compound	space group	measured	method	calculated band gap Eg [eV]
In₄Li₂S₅	P3̄m1	-	r²SCAN+rVV10	0.09
NaLaNi3As3O	P4/nmm	-	DFT (r2SCAN)	0.00
BiMnK	P4/nmm	-	r²SCAN+rVV10	0.93
NaTaB₂O₆	P3̄1c	-	DFT (r2SCAN)	4.40
Ca₂Br₃F	Pnma	-	vdW-DF3-opt2	4.33
RbHSe	P2₁/m	-	DD-r²SCANH with spin-orbit coupling	5.06
Cs2Ti2O5	C2/m	-	hybrid DFT (HSE06)	5.17
Sn₂OF₂	P2₁/m	-	hybrid DFT (HSE06)	3.25
BeMgS₄	P2₁	-	DFT (r2SCAN)	2.46
SnZnO₃	R3m	SnZnO3 (R-3): optical gap = 3.7 eV (at an unstated temperature, by optical absorption)	hybrid DFT (HSE06)	0.43
AlB₄O₆N	P6₃mc	-	hybrid DFT (HSE06)	9.66
NaPF₆	P4₂/mcm	-	DFT (r2SCAN)	8.15
In₃AsSe₃	R3m	-	HSE06+D3	0.17
NiLiH₃	Cmcm	-	DFT (r2SCAN)	0.00
Hg₃Th	Pm3̄m	-	DFT (r2SCAN)	0.00
ordered W₀.₈Mo₀.₂	I4/m	-	DFT (r2SCAN)	0.00
HgLa₂O₂S₂	P4₂/nmc	-	hybrid DFT (HSE06)	2.66
InTlBr₂	Pmma	-	hybrid DFT (HSE06)	1.81
SbIO₆	R3̄	-	hybrid DFT (HSE06)	2.95
ordered ZnGe₀.₅Si₀.₅Sb₂	I4̄	-	hybrid DFT (HSE06)	0.73
TaIBr₃	Immm	-	hybrid DFT (HSE06)	1.89
Tl4Hg3F4	Pmm2	-	hybrid DFT (HSE06)	0.89
CuLaTeSe	P2₁/m	-	DFT (r2SCAN)	0.81
Hf₂PbRaS₆	R3	-	hybrid DFT (HSE06)	2.00